Calculated properties

[MACE-MPA-0 (machine-learned potential)] ordered Hf0.5Zr0.25Ti0.25S2 (P-42m), at 5 GPa: average volume per atom = 19.3 A^3/atom
[r2SCAN meta-GGA] TaNb2P3 (Fdd2): average volume per atom = 15.9 A^3/atom
[MACE-MPA-0 (machine-learned potential)] SnSiO4 (Cmmm), -1.5% biaxial strain in the (100) plane: average volume per atom = 10.0 A^3/atom
[GFN1-xTB (tight binding)] Al2AsP (P-4m2): average volume per atom = 21.4 A^3/atom
[SevenNet-l3i5+D3(BJ) (machine-learned potential)] Mg3ZnO4 (Cmmm): average volume per atom = 9.5 A^3/atom
[GFN1-xTB (tight binding)] ordered InP0.25As0.75 (Pmm2), ε_biax = +1.2% in the (001) plane: average volume per atom = 27.9 A^3/atom
[DFT (PBE)] Co3Ni4Cu (P4mm), ε_[100] = +2%, uniaxial: average volume per atom = 11.1 A^3/atom
[DFT (PBE)] ordered Mg1.5Zn0.5SiO4 (R-3m): average volume per atom = 9.7 A^3/atom
[DFT (PBE)] CuGaS2 (P3m1), -2% biaxial strain in the (10-10) plane: average volume per atom = 19.1 A^3/atom [measured: unstrained CuGaS2 (I-42d): volume = 18.75 Å³/atom (diffraction)]
[SevenNet-l3i5 (machine-learned potential)] low cristobalite (silicon dioxide): average volume per atom = 15.4 A^3/atom [measured: volume = 14.27 Å³/atom (diffraction)]
[PET-OMAD-S (machine-learned potential)] MnP-type PdSi (Pnma), +1.6% biaxial strain in the (010) plane: average volume per atom = 14.6 A^3/atom [measured: unstrained PdSi (Pnma): volume = 14.65 Å³/atom (diffraction)]
[DFT (PBE)] SnO2 (C2/m): average volume per atom = 14.6 A^3/atom [measured: SnO2 (P42/mnm): volume = 11.92 Å³/atom (diffraction)]
[PET-OMAD-S+D3(BJ) (machine-learned potential)] MoSTe (P-3m1), -3% biaxial strain in the (0001) plane: average volume per atom = 18.7 A^3/atom
[PET-MAD-S 1.6 (machine-learned potential)] TaWMo2As4 (Pmm2): average volume per atom = 16.5 A^3/atom
[SevenNet-0+D3(BJ) (machine-learned potential)] CaBaHfZrO6 (Pm): average volume per atom = 14.3 A^3/atom
[DFT (PBE)] Ge5C3 (Amm2), at 10 GPa: average volume per atom = 14.1 A^3/atom
[DFT (PBE)] YTaP2Cl2 (R-3m): average volume per atom = 22.0 A^3/atom
[PET-OMAD-S (machine-learned potential)] Ti4CN3 (R-3m), ε_biax = -3% in the (0001) plane: average volume per atom = 9.1 A^3/atom
[SevenNet-l3i5 (machine-learned potential)] SnCd3S4 (Cmmm): average volume per atom = 21.8 A^3/atom
[DFT (PBE)] ordered Zr0.5Ti0.5GeSi (C2): average volume per atom = 16.4 A^3/atom
[MACE-MPA-0 (machine-learned potential)] TaNb2WC2 (P3m1), ε_biax = -2% in the (0001) plane: average volume per atom = 13.3 A^3/atom
[PET-OMat-S (machine-learned potential)] Ru2CoNiSi8 (Cm): average volume per atom = 13.9 A^3/atom
[PBE+D3(BJ)] Si2CGe (P-4m2): average volume per atom = 14.9 A^3/atom
[DFT-LDA] Mg3Cu5O8 (Pm): average volume per atom = 11.0 A^3/atom
[DFT (PBE)] FeNiB (Amm2), ε_[001] = +1%, uniaxial: average volume per atom = 8.9 A^3/atom
[PW91] copper: average volume per atom = 11.7 A^3/atom [measured: volume = 11.79 Å³/atom (293 K, diffraction)]
[DFT (PBE)] KLaSn2O6 (P4/mmm): average volume per atom = 13.9 A^3/atom
[DFT (PBEsol)] KSnS2 (R-3m): average volume per atom = 24.8 A^3/atom [measured: volume = 24.89 Å³/atom (diffraction)]
[DFT (PBEsol)] D022 titanium trialuminide: average volume per atom = 15.6 A^3/atom
[r2SCAN meta-GGA] ordered CdSe0.25Te0.75 (Pm): average volume per atom = 33.6 A^3/atom
[PET-MAD-S 1.6 (machine-learned potential)] In3GaN3As (Pm), ε_[100] = -2.4%, uniaxial: average volume per atom = 16.9 A^3/atom
[DFT (PBEsol)] CoNiSi2 (P21), ε_[100] = -2.4%, uniaxial: average volume per atom = 10.7 A^3/atom